Calculated properties

Q: What does r2SCAN give for anatase-type IrO2(110) (thickness t = 8.2 Å)?
A: The surface formation energy is 1.8 J/m^2.

Task: estimate the PBE result for a neutral molybdenum vacancy in a sheet of MoTe2 (36-atom simulation cell).
Answer: electron work function 4.5 eV

Q: What does PBEsol give for Cd2Zn2SnGe3O12 (R3)?
A: The crystal density is 6.646 g/cm3, the average nearest-neighbor distance is 1.955 Å, the a-axis length is 5.162 Å, the cell parameter along the c axis is 28.72 Å, the mean interatomic distance between tin and its 6 nearest neighbouring atoms is 2.060 Å and the mean interatomic distance between germanium and its 6 nearest neighbouring atoms is 1.932 Å.

Task: estimate the PBE result for Ga2PN (P-4m2).
Answer: volume per atom 16 Å³ per atom

Task: estimate the PBE+D3(BJ) result for a sheet of InGaSe2 (P-3m1) (4 layers).
Answer: CBM depth below vacuum 4.5 eV

Q: What does PBEsol+D3 give for the (100) surface of GaAlS3 (C2/m) (7.6 Å film) (remark: doubtful: it includes the strain energy of another functional's geometry)?
A: The surface formation energy is 0.4 J/m^2.

Q: What does PBEsol give for the (11-20) surface of TiO (P-6m2) (5.6 Å film)?
A: The surface formation energy is 2.4 J/m^2.

Q: What does rev-vdW-DF2 give for a sheet of α-GeSe (Pnma) (3 layers)?
A: The E_vac − E_VBM is 4.7 eV.
When GeSe (orthorhombic (GeS-type, Pnma)) is measured, the ionisation energy is 5.47 eV (photoemission).